Calculated properties

formula; symmetry; case; functional; volume per atom [Å3/atom]; experimental value
Sr2Ga6O11; Pnnm; -; HSE06; 12.9; -
MgNi27Si26; Pm-3m; -; r2SCAN; 11.0; -
Ba4Sr3Zn; P4/mmm; -; r2SCAN+rVV10; 52.9; -
Y8Sc23TcO48; P2; -; PBE0; 12.6; -
Sr24Ti7GeO40; I-4m2; -; r2SCANh; 15.0; -
Cu2CdO3; Pmmn; -; r2SCAN; 11.8; -
Cu2GaAlS4; I-4; -; r2SCAN; 18.5; -
Ta2Pd; Fmmm; -; r2SCAN+rVV10; 16.6; -
SrAlAs; Pnma; -; r2SCAN; 26.2; -
Pd8Al; I4/mmm; -; r2SCAN; 14.7; -
gruzdevite (Cu6Hg3Sb4S12); -; -; r2SCAN; 21.8; -
ThCr2Si2-type BaCu2S2; -; -; r2SCAN; 19.1; BaCu2S2 (Pnma): volume 19.67 Å³/atom (diffraction)
Au; Im-3m; -; r2SCAN; 17.6; Au (Fm-3m): volume 16.96 Å³/atom (diffraction)
FeAlSi2; Cmcm; -; r2SCAN; 12.8; -
MgNiMn3O8; R-3m; -; r2SCAN+U; 10.8; -
B16SbAs8P7; I-4; -; r2SCANh; 12.9; -
Y2Sc2Ga2O; I4/mmm; -; r2SCAN; 20.3; -
IrAl31Bi16Sb16; C2; -; r2SCAN+rVV10; 30.3; -
Cu3Hg2In3Te8; P-4; -; r2SCAN+rVV10; 31.0; -
Ca2LaRuO6; Pc; -; r2SCAN; 13.2; -
Ni28Si42O; P1; no spin; r2SCAN; 12.8; -
SbS2; C2/m; -; r2SCAN+rVV10; 23.9; -
Ba2La4CuPtO10; Cmmm; -; r2SCAN+U; 15.5; -
CaPtSi3; I4mm; -; r2SCAN; 17.6; -